{"formula": "Ge2Se3S", "sg": "C2", "xc": "HSE", "calculated minimum direct energy gap [eV]": 2.92}
{"formula": "Li₄CaMg₂Si₂N₆", "sg": "C2/m", "xc": "HSE", "calculated minimum direct energy gap [eV]": 4.74}
{"formula": "orthorhombic Ca₂Sn", "xc": "HSE", "calculated minimum direct energy gap [eV]": 0.39, "calculated electronic band gap E_g with SOC included [eV]": 0.37, "expt.": "band gap 0.9 eV (298 K, from conductivity slope or optical absorption edge, not stated which), band gap 0.9 eV (298 K)"}
{"formula": "gallium technetium nitride (Ga₃TcN₄)", "sg": "Pmn2₁", "xc": "HSE", "calculated minimum direct energy gap [eV]": 1.24, "calculated electronic band gap E_g with SOC included [eV]": 1.09}
{"formula": "Ba₂SiS₄", "sg": "Pnma", "xc": "HSE", "calculated minimum direct energy gap [eV]": 4.10}
{"formula": "silver zinc aluminum telluride (AgZn₂AlTe₄)", "sg": "I4̄2m", "xc": "HSEsol", "calculated minimum direct energy gap [eV]": 2.03, "calculated electronic band gap E_g with SOC included [eV]": 1.77, "D_calc [g/cm3]": 5.58, "formation energy with respect to competing phases [meV per atom]": 4}
{"formula": "DyTiO₃Cl", "sg": "C2/m", "xc": "HSE", "remark": "4f levels left out", "calculated minimum direct energy gap [eV]": 4.97}
{"formula": "ilmenite-type TiSnO₃", "xc": "HSE06+D3", "calculated minimum direct energy gap [eV]": 2.21, "calculated electronic band gap E_g with SOC included [eV]": 1.71, "D_calc [g/cm3]": 4.88, "formation energy with respect to competing phases [meV per atom]": 44, "expt.": "band gap 1.82 eV (powder, diffuse reflectance)"}
{"formula": "magnesium zirconium fluoride (MgZrF₆)", "sg": "R3̄", "xc": "HSE", "calculated minimum direct energy gap [eV]": 9.25}
{"formula": "ZnFe2(SeO3)4", "sg": "Pc", "xc": "r2SCAN+U", "calculated minimum direct energy gap [eV]": 2.54}
{"formula": "NbOCl₂", "sg": "C2", "xc": "HSE", "calculated minimum direct energy gap [eV]": 1.96, "calculated electronic band gap E_g with SOC included [eV]": 1.87}
{"formula": "Ca2Si3O8", "sg": "P21/c", "xc": "HSE", "calculated minimum direct energy gap [eV]": 6.22, "D_calc [g/cm3]": 2.67, "formation energy with respect to competing phases [meV per atom]": 67}
{"formula": "barium lead sulfide (BaPbS₂)", "sg": "C2/c", "xc": "HSE", "calculated minimum direct energy gap [eV]": 2.40}
{"formula": "gadolinium uranium oxide (Gd₂UO₆)", "sg": "P3̄m1", "xc": "HSE", "calculated minimum direct energy gap [eV]": 3.78, "D_calc [g/cm3]": 9.15, "formation energy with respect to competing phases [meV per atom]": -34}
{"formula": "AlAsO₃", "sg": "P6₃22", "xc": "HSE", "calculated minimum direct energy gap [eV]": 5.55}
{"formula": "WMo2Se2S12", "sg": "P312", "xc": "HSE06+D3", "calculated minimum direct energy gap [eV]": 2.31, "calculated electronic band gap E_g with SOC included [eV]": 2.21, "D_calc [g/cm3]": 3.89, "formation energy with respect to competing phases [meV per atom]": 60}